Simulation summary

HfSnO4 in Cmmm by LDA -> unit cell dimension a 6.722 Å, unit-cell edge length b 6.773 Å, cell parameter along the c axis 3.176 Å, mass per unit volume 8.298 g/cm³, average nearest-neighbor distance 2.058 Å
rosiaite-type SrSb2O6, under biaxial strain of -1.5% in the (0001) plane by PBE -> unit cell dimension a 5.273 Å, cell parameter along the c axis 5.541 Å, mass per unit volume 5.316 g/cm³, average nearest-neighbor distance 2.072 Å, minimum first-shell distance around Sr 2.564 Å, distance from Sr to its farthest first-shell neighbor 2.564 Å; vs observed: unstrained SrSb2O6 (P-31m): a = 5.272, c = 5.366 Å
tetragonal Ag2ZnSnS4 in I-42m by r2SCAN -> unit cell dimension a 5.482 Å, cell parameter along the c axis 12.18 Å, mass per unit volume 4.790 g/cm³, average nearest-neighbor distance 2.410 Å; vs observed: a = 5.786, c = 10.829 Å (pirquitasite, stannite type); Ag2ZnSnS4 (pirquitasite, I-4): density = 4.822 g/cm³ (calculated from X-ray cell, X-ray diffraction)
monoclinic MgSiO3 in C2/m, under biaxial strain of +2% in the (001) plane by PBEsol -> unit cell dimension a 10.90 Å, unit-cell edge length b 2.857 Å, cell parameter along the c axis 6.251 Å, mass per unit volume 3.555 g/cm³, average nearest-neighbor distance 1.779 Å, minimum first-shell distance around Si 1.631 Å; vs observed: unstrained MgSiO3 (phase not stated): density = 3.192 g/cm³ (298 K)
orthorhombic MnFePtCo5 in Pmmm, +2% strain applied along the [010] axis by PBE -> unit cell dimension a 3.565 Å, unit-cell edge length b 5.228 Å, cell parameter along the c axis 5.162 Å, mass per unit volume 10.37 g/cm³, average nearest-neighbor distance 2.492 Å, minimum first-shell distance around Pt 2.581 Å
MgFeClBr3, ultrathin sheet, uniaxially strained in-plane by +4%, normal to a shortest lattice vector by PBEsol -> unit cell dimension a 3.639 Å, unit-cell edge length b 6.688 Å, average nearest-neighbor distance 2.551 Å, vertical height h between the lowest and highest atoms 2.971 Å, minimum first-shell distance around Fe 2.538 Å, distance from Fe to its farthest first-shell neighbor 2.622 Å
HfV2MoN4 in P2/m by PBE -> unit cell dimension a 4.963 Å, unit-cell edge length b 2.887 Å, cell parameter along the c axis 5.557 Å, mass per unit volume 9.018 g/cm³, average nearest-neighbor distance 2.141 Å, β (conventional cell) 90.13 degrees
tetragonal MnFeNi6 in P4/mmm, +1.2% strain applied along the [001] axis by PBE -> unit cell dimension a 5.006 Å, cell parameter along the c axis 3.604 Å, mass per unit volume 8.512 g/cm³, average nearest-neighbor distance 2.490 Å, minimum first-shell distance around Fe 2.503 Å, distance from Fe to its farthest first-shell neighbor 2.514 Å
CaCdSn in P-62m by LDA -> unit cell dimension a 7.452 Å, cell parameter along the c axis 4.565 Å, mass per unit volume 6.154 g/cm³, average nearest-neighbor distance 2.966 Å, minimum first-shell distance around Sn 2.842 Å, distance from Sn to its farthest first-shell neighbor 3.184 Å; vs observed: a = 7.632, c = 4.7 Å
orthorhombic Ca5Mn17Sn8 in Amm2 by PBE -> unit cell dimension a 4.311 Å, unit-cell edge length b 27.79 Å, cell parameter along the c axis 9.774 Å
hexagonal AlVC2 in P6_3mc by PBEsol -> unit cell dimension a 3.292 Å, cell parameter along the c axis 9.823 Å, mass per unit volume 3.673 g/cm³, average nearest-neighbor distance 1.901 Å
tetragonal Hf2N2O in I4/mmm, 4.5 GPa by PBEsol -> unit cell dimension a 3.933 Å, cell parameter along the c axis 10.78 Å, mass per unit volume 7.988 g/cm³, average nearest-neighbor distance 2.000 Å, mean distance between the hafnium site and the 5 closest atoms 2.074 Å
Li2CoCl4 in Cmmm by PBEsol -> unit cell dimension a 7.163 Å, unit-cell edge length b 10.05 Å, cell parameter along the c axis 3.564 Å, mass per unit volume 2.779 g/cm³, average nearest-neighbor distance 2.437 Å, minimum first-shell distance around Co 2.402 Å; vs observed: a = 7.139, b = 10.19, c = 3.594 Å (low temperature orthorhombic, 3.5 K, neutron powder diffraction, on the paper's own axes)
GdFeO3 in Pnma by PBE+U -> unit cell dimension a 5.666 Å, unit-cell edge length b 7.758 Å, cell parameter along the c axis 5.393 Å; vs observed: a = 5.608, b = 7.668, c = 5.349 Å (powder XRD, on the paper's own axes)
hexagonal Ni7Al2Si2 in P-6m2 by PBE -> unit cell dimension a 3.912 Å, cell parameter along the c axis 9.910 Å, mass per unit volume 6.585 g/cm³, average nearest-neighbor distance 2.346 Å
monoclinic PbSi3C in C2/m, 2 GPa by rev-vdW-DF2 -> unit cell dimension a 11.13 Å, unit-cell edge length b 3.086 Å, cell parameter along the c axis 11.70 Å, mass per unit volume 5.643 g/cm³, average nearest-neighbor distance 2.100 Å, minimum first-shell distance around C 1.557 Å
Mo3InTe3 in P63/m by PBEsol -> unit cell dimension a 9.320 Å, cell parameter along the c axis 4.563 Å, mass per unit volume 7.600 g/cm³, average nearest-neighbor distance 2.826 Å, minimum first-shell distance around Te 2.800 Å, distance from Te to its farthest first-shell neighbor 2.855 Å; vs observed: a = 9.326, c = 4.59 Å (Tl2Mo6Se6 type, powder, X-ray diffraction)
cubic TaNiSi in F-43m by PBE -> unit cell dimension a 5.668 Å, mass per unit volume 9.767 g/cm³, average nearest-neighbor distance 2.454 Å
orthorhombic RbCeOSe in Pmm2, under biaxial strain of +2.4% in the (001) plane by PBEsol -> unit cell dimension a 4.048 Å, unit-cell edge length b 5.548 Å, cell parameter along the c axis 5.492 Å, mass per unit volume 4.315 g/cm³, average nearest-neighbor distance 2.573 Å, minimum first-shell distance around O 2.192 Å
LaIr3Si2 in P6/mmm, at 7.5 GPa by r2SCAN -> unit cell dimension a 5.565 Å, cell parameter along the c axis 3.635 Å, mass per unit volume 13.15 g/cm³, average nearest-neighbor distance 2.557 Å, minimum first-shell distance around Si 2.426 Å, distance from Si to its farthest first-shell neighbor 2.426 Å
trigonal GaTaCSi in P3m1, 1.5 GPa by PBEsol -> unit cell dimension a 3.099 Å, cell parameter along the c axis 14.53 Å, mass per unit volume 7.989 g/cm³, average nearest-neighbor distance 2.143 Å, average distance from the Si site to its first coordination shell 2.848 Å
ZrWC2 in Pmm2, -3% uniaxial strain along [001] by r2SCAN -> unit cell dimension a 2.882 Å, unit-cell edge length b 3.102 Å, cell parameter along the c axis 5.232 Å, mass per unit volume 10.62 g/cm³, average nearest-neighbor distance 2.216 Å, minimum first-shell distance around Zr 2.329 Å
tetragonal SrCaTi2O6 in I-42m by PBEsol -> unit cell dimension a 5.405 Å, cell parameter along the c axis 7.805 Å, mass per unit volume 4.652 g/cm³, average nearest-neighbor distance 2.057 Å
monoclinic AuCoAsO4 in P2_1/c by PBE+U -> unit cell dimension a 10.45 Å, unit-cell edge length b 5.109 Å, cell parameter along the c axis 10.05 Å, β (conventional cell) 117.3 degrees
monoclinic Ti7NiSi8 in Cm, under biaxial strain of -4.5% in the (001) plane by PBE -> unit cell dimension a 9.477 Å, unit-cell edge length b 6.902 Å, cell parameter along the c axis 6.960 Å, mass per unit volume 4.512 g/cm³, average nearest-neighbor distance 2.397 Å, minimum first-shell distance around Si 2.313 Å
trigonal Ga2AlN3 in P3m1, +0.8% strain applied along the [0001] axis by PBEsol -> unit cell dimension a 3.148 Å, cell parameter along the c axis 7.780 Å, mass per unit volume 5.185 g/cm³, average nearest-neighbor distance 1.922 Å, minimum first-shell distance around Ga 1.939 Å, distance from Ga to its farthest first-shell neighbor 1.967 Å
monoclinic Ga3AlP3As in Cm, under biaxial strain of -1.5% in the (010) plane by PBEsol -> unit cell dimension a 12.70 Å, unit-cell edge length b 3.924 Å, cell parameter along the c axis 6.636 Å, mass per unit volume 4.120 g/cm³, average nearest-neighbor distance 2.343 Å, minimum first-shell distance around Al 2.350 Å
trigonal BaSb2O6 in P-31m, under biaxial strain of +1.6% in the (0001) plane by PBEsol -> unit cell dimension a 5.433 Å, cell parameter along the c axis 5.687 Å, mass per unit volume 5.447 g/cm³, average nearest-neighbor distance 2.102 Å, minimum first-shell distance around O 2.026 Å, distance from O to its farthest first-shell neighbor 2.026 Å; vs observed: unstrained BaSb2O6 (PbSb2O6 type, P-31m): a = 5.3, c = 5.75 Å
orthorhombic DyMn2Ge in Pnma by PBE -> unit cell dimension a 7.387 Å, unit-cell edge length b 6.938 Å, cell parameter along the c axis 5.490 Å
monoclinic InGaO3 in Cm, under biaxial strain of -2.4% in the (010) plane by PBEsol -> unit cell dimension a 12.24 Å, unit-cell edge length b 3.280 Å, cell parameter along the c axis 5.880 Å, mass per unit volume 6.627 g/cm³, average nearest-neighbor distance 1.927 Å, minimum first-shell distance around In 1.996 Å
cubic PtCu3 in Pm-3m by PBE -> unit cell dimension a 3.730 Å, mass per unit volume 12.35 g/cm³, average nearest-neighbor distance 2.637 Å; vs observed: a = 3.68 Å (cP4)
trigonal LaYSc2O6 in P-3m1 by PBE -> unit cell dimension a 3.677 Å, cell parameter along the c axis 12.40 Å, mass per unit volume 4.732 g/cm³, average nearest-neighbor distance 2.129 Å, minimum first-shell distance around La 2.402 Å, distance from La to its farthest first-shell neighbor 2.402 Å